Formula; Space group; Case; Method; Remark; Result; experiment
CuPt-ordered GaP0.5As0.5(11-20) slab; #160; 8.0 Å slab; PBE0@PBE; -; calculated bandgap energy 2.49 eV; bulk GaP0.5As0.5 (alloy, F-43m): band gap 2.0 eV (300 K)
HfTa2C3; Immm; -; r2SCAN+rVV10; doubtful: it includes the strain energy of another functional's geometry; ΔEf -0.92 eV per atom; -
cubic Li2MgTl(110) slab; #225; 7.1 Å slab; PBEsol; -; surface energy γ 0.69 J m⁻²; -
orthorhombic GeSe; -; sheet, 1L; LDA; -; cleavage energy 0.43 J m⁻²; -
tetragonal Ga3As2P(100) slab; #119; 10.0 Å slab; r2SCAN; -; electron affinity 4.17 eV; -
orthorhombic TiPdSi2(100) slab; #31; 7.8 Å slab; PBE; -; work function φ 4.67 eV; -
trigonal BaAg2S2(11-20) slab; #164; 4.3 Å slab; PBE0@PBE; -; calculated bandgap energy 3.04 eV; -
tetragonal SrMgSe2(110) slab; #123; 8.9 Å slab; PBEsol; -; surface energy γ 0.28 J m⁻²; -
MgSiP2O8; Amm2; neutral P vacancy (site 1 of 2), 24-atom cell; PBEsol; doubtful: the moment doesn't fit the electron count, so bands are partly filled on this k-mesh; "net magnetic moment of the simulation cell (spin only) 1.997 μB; maximum spin magnetic moment on a single atom 0.754 μB"; -
Cu2O; Pn-3m; Mg substituting for Cu, 1 in 16; r2SCAN; -; "lattice parameter a 4.287 Å; doped-site bond distance d_avg, averaged over the 2 nearest neighbours 1.914 Å; volume change per atom 2.056 %"; -
monoclinic SrSnO2(010) slab; #11; 8.9 Å slab; PBEsol; -; "mean nearest-neighbour (NN) spacing 2.138 Å; distance between the top and bottom atomic planes of the slab 6.652 Å; minimum nearest-neighbour distance 2.017 Å"; -
zinc-blende InP; F-43m; (110) surface, 8.4 Å film; HSE06@PBE; -; calculated bandgap energy 1.81 eV; bulk InP (sphalerite, F-43m): band gap 1.35 eV (at Γ)
Sn2Ge2Te3S3; P21; -; rVV10; -; "mass density 4.731 g/cm3; mean nearest-neighbour (NN) spacing 2.477 Å; lattice parameter a 7.599 Å; cell length b 10.88 Å; length of lattice vector c 7.602 Å; β (conventional cell) 105.8 °"; -
TiVO4; Cmmm; (100) surface, 12.8 Å film; LDA; -; mean density of states in a window of roughly ±0.2 eV centred on EF 0.349 states/eV per atom; -
rhombohedral Mo6SbS8; #148; Sb_S[0] (next to 3 Mo and 1 Sb), 30-atom supercell; PBEsol; -; "average outward displacement of the defect's nearest neighbors 0.124 Å; largest displacement magnitude among host-lattice atoms 0.311 Å"; -
monoclinic ordered Mg0.5Zn0.5O(010) slab; #12; 7.5 Å slab; r2SCAN; -; ionization energy 4.91 eV; -